Within optB88-vdW, a neutral V_Ge center (site 2 of 4) in ordered Sn₀.₃₇₅Si₀.₁₂₅Ge₀.₅ in P3m1, #156 (32-atom supercell) is found to have a D(E) averaged from about 0.4 eV below to about 0.4 eV above EF of 0.234 states/eV per atom.
alpha-GeSe in Pnma was studied in DFT-LDA, where its cell volume per atom equals 21.8 Å3/atom. In the lab, it shows a volume of 22.91 Å³/atom (diffraction).
Within PBE0@PBE, the (110) surface of TlI in Fm-3m (7.6 Å film) is found to have a valence band maximum below the vacuum level of 6.10 eV. Measurements on TlI (Cmcm) find an ionisation energy of 5.6 eV (photoelectric emission).
Within PBE+D3, the (110) face of B1 ZnO (7.7 Å thick film) (remark: doubtful: it includes the strain energy of another functional's geometry) is found to have a specific surface energy of 1.83 J/m^2.